Computed values

| formula | space group | system | method | remark | result | measured |
|---|---|---|---|---|---|---|
| CsRbLi<sub>4</sub>F<sub>6</sub> (cesium rubidium lithium fluoride) | Cmmm | - | PBEsol+D3(BJ) | doubtful | harmonic average of the effective mass of holes over crystal directions 1.269 m0 | - |
| Zr<sub>4</sub>C<sub>5</sub> (zirconium carbide) | I4/m | - | SCAN | doubtful: it includes the strain energy of another functional's geometry | ΔE<sub>f</sub> -0.1 eV per atom | - |
| Ba4 C2 Cu1 Li1 O10 | I-42m | +1.5% [100] uniaxial strain, lateral dimensions fixed | DFT-PBEsol | without LO-TO splitting | highest optical phonon frequency at Γ 1438 cm-1 | - |
| ilmenite-type TiNiO<sub>3</sub> | - | - | vdW-DF2 | not the ground state | total magnetic moment per atom 0.4 μB/atom | saturation moment per atom = 0.446 μB (in a saturating field, 1.5 K, pulsed-field magnetisation) |